First-principles data

Compound & Symmetry & System & Functional & Remark & Result & experiment \\
\hline
HfSnS2Se2 & P2/m & - & PBE+D3(BJ) & - & lattice constant a 5.918 Å; lattice constant b 3.699 Å; lattice constant c 6.468 Å & - \\
MoSi6W2 (010) & Fmmm & 3.9 Å thick & r²SCAN & doubtful: it includes the strain energy of another functional's geometry & surface energy 2.54 J/m² & - \\
NbRu2Ti (110) & Fm-3m & 6.6 Å thick & LDA & - & calculated band gap 0.00 eV & - \\
LuNaSSe & I4_1md & neutral Na on the Lu site (Na_Lu), 32 atoms per supercell, pure elements as reference & revTPSS & doubtful: it includes the strain energy of another functional's geometry & defect formation energy 5.33 eV & - \\
Al2GaSb3 & P3m1 & neutral vacant Sb site (Va_Sb) (next to 4 Al), 24 atoms per supercell, pure elements as reference & LAK & doubtful: it includes the strain energy of another functional's geometry & defect formation energy 3.69 eV & - \\
FeB-type NiY (001) & Pnma & 13.5 Å thick & GGA-PBE & doubtful: the k-mesh, or the interpolation on it, may be too coarse & density of states within about 0.2 eV of the Fermi level 0.690 states/eV per atom & - \\
nickel (Ni) & Fm-3m & substitutional Zn atom (Zn_Ni), dopant: Zn, 6.25% & LDA & - & lattice constant a 3.438 Å; mean distance from the doped site to its 12 nearest neighbours 2.450 Å; change in volume per atom 1.139 % & - \\
KLaTi2O6 & I-42m & (100) surface, 10.9 Å film & r²SCAN & - & surface energy 1.03 J/m² & - \\
Ba6LiN2Na & P-6m2 & - & r²SCAN & - & density of states within about 0.4 eV of the Fermi level 0.719 states/eV per atom & - \\
CoFeNi (100) & I4mm & 3.7 Å thick & GGA-PBEsol & - & surface energy 2.78 J/m² & - \\
BiHg2K2Sb & P-6m2 & neutral Hg on the Bi site (Hg_Bi), 24-atom supercell & HSE06+D3(BJ) & doubtful & net spin moment of the cell 0.500 μB; largest spin moment on one atom 0.045 μB & - \\
Ta3CN2 & Cm & - & GGA-PBE & - & density of states within about 0.4 eV of the Fermi level 0.406 states/eV per atom & - \\
K3SbSe4 & R3c & P substituting for Se (4-fold site), 1 in 16 & GGA-PBEsol & - & net spin moment of the cell 0.999 μB; largest spin moment on one atom 0.311 μB & - \\
CsF6RbZr & P3m1 & - & PW91 & - & transverse speed of sound in a polycrystal 1.758 km/s; elastic Debye temperature 220.5 K & - \\
GeSe8Sn3 & P-3m1 & freestanding sheet, 2-layer-thick film & PBE+D3(BJ) & - & ionization potential 5.83 eV & - \\
CdI2-type germanium diiodide & - & - & HSE06@PBE & - & calculated widest gap near the Fermi level 2.611 eV; calculated gap between filled and empty levels 2.611 eV & band gap 2.59 eV (optical measurement) \\
In3Ga5N8 & P3m1 & Cd substituting for Ga (site 3 of 5), 1 in 15 & r²SCAN & - & substitution energy 3.30 eV & - \\
GeO8Si3 & Cmmm & - & PBEsol+D3(BJ) & - & volume 8.2 Å³ per atom & - \\
sodium bismuth titanate (NaBiTi2O6) & R3 & - & MACE-MPA-0 (machine-learned potential) & - & energy of formation -2.58 eV per atom & - \\
CuRu2Sc3 & P-3m1 & - & GGA-PBE & - & density of states within about 0.4 eV of the Fermi level 0.521 states/eV per atom; shear modulus (Hill average) 53.99 GPa; Young's modulus (Hill average) 141.6 GPa; highest zone-centre vibration of the computed cell 255.5 cm⁻¹; Drude plasma energy (mean over directions) 3.558 eV; Drude plasma energy (in the basal plane) 3.614 eV & - \\
3C-silicon carbide & F-43m & Sb incorporated on the Si sublattice (Sb_Si), 1/16 substitution & HSE & - & calculated widest gap near the Fermi level 2.095 eV; calculated gap between filled and empty levels 0.000 eV & undoped SiC (β (cubic, diamond-type), F-43m): band gap 2.2 eV \\
AsCdK4P & R3m & - & GGA-PBEsol & - & bulk modulus 17 GPa & - \\
CrNPW & P3m1 & - & PET-OMat-S (machine-learned potential) & - & shear modulus (Hill average) 139.8 GPa; Young's modulus (Hill average) 348.8 GPa; elastic constant C11 356.5 GPa; elastic constant C12 118.9 GPa; elastic constant C13 171.9 GPa; elastic constant C33 475.2 GPa & - \\
AlRu2Ti & P4/mmm & neutral Ru on the Al site (Ru_Al), 32-atom supercell & GGA-PBEsol & - & mean outward shift of the defect site's first shell of neighbours -0.009 Å; largest shift of a host atom 0.050 Å & - \\
CaF2I2Sn & P4mm & freestanding sheet, 1 layer thick & HSE06@PBE & - & calculated smallest direct gap 3.384 eV & - \\
Co3NiSi8 & Pm-3m & neutral Co vacancy, 24-atom cell, from the pure elements & SevenNet-l3i5 (machine-learned potential) & - & defect formation energy 1.87 eV & - \\
C3Ta2Zr & C2/m & - & GGA-PBE & - & density of states within about 0.4 eV of the Fermi level 0.289 states/eV per atom & - \\
NbS8W3 & Cm & - & r2SCAN+D3(BJ) & - & energy of formation -1.05 eV per atom & - \\
titanium trisulfide (TiS3) & P2_1/m & P incorporated on the S sublattice (P_S) (site 2 of 3), 1/24 substitution & r2SCAN+D3(BJ) & - & lattice constant a 4.971 Å; lattice constant b 3.373 Å; lattice constant c 8.827 Å; mean distance from the doped site to its 4 nearest neighbours 2.576 Å; change in volume per atom -0.314 % & - \\
germanium dioxide (GeO2) & P4_32_12 & (001) slab, 9.1 Å thick & LDA & - & ionization potential 8.37 eV & - \\
B3 aluminum arsenide & - & neutral vacant As site (Va_As), 32-atom supercell & MS2 & - & net spin moment of the cell 1 μB; largest spin moment on one atom 0.048 μB & - \\
scheelite-type lead tungstate (001) & I4_1/a & 9.0 Å thick & PBE0@PBE & - & electron affinity 3.06 eV & - \\